Computed values

BiSbSe3, sheet / PBE / softest optical mode frequency at q = 0 (negative if unstable): 44.62 cm⁻¹
Ti2TaNbSi2Ge2 [Pmm2], (010) plane strained biaxially by +2%, remaining dimensions unchanged / PBEsol (remark: doubtful: it includes the strain energy of another functional's geometry) / strain energy: 25.84 meV per atom
W3MoCrN5 [P3m1], +1% uniaxial deformation along [0001] / SevenNet-l3i5 (machine-learned potential) / strain energy: 1.782 meV per atom / applied uniaxial stress (σ > 0 for tension): 5.589 GPa
GeSi2N4 [P21/m] / PET-OMat-S (machine-learned potential) / enthalpy of formation: -0.8 eV/atom
Cd2SnZnO4 [Pm], ε_biax = +1.2% in the (001) plane / r2SCAN+D3(BJ) / strain energy: 1.408 meV per atom / average in-plane normal stress (+ tensile, − compressive): 1.424 GPa
GeSiO4 [P321] / rigid-ion Morse (force field) / mean atomic volume: 18 Å³ per atom
AgInBr4 [P3m1] / r2SCAN+D4 / DOS within ~0.2 eV of EF: 0.876 states/eV per atom
Heusler Co2MnGa [Fm-3m] / MS2 / theoretical energy gap: 0.0 eV [measured: band gap 0 eV (L2_1 full Heusler, metallic, no gap)]
K5CuSb2 [R-3m], +2.4% biaxial strain in the (0001) plane / PBEsol (remark: doubtful) / static εr: 16
Y2InN3 [P-3m1], +1% uniaxial deformation along [0001] / PET-OMAD-S (machine-learned potential) / mean atomic volume: 14 Å³ per atom
TaVN2 [P-6m2], P-6m2 ordering, 33% unlike pairs / PET-MAD-S 1.6 (machine-learned potential) / mean atomic volume: 11 Å³ per atom
Ti2PtAl5 [P2] / EAM (force field) / mean atomic volume: 16 Å³ per atom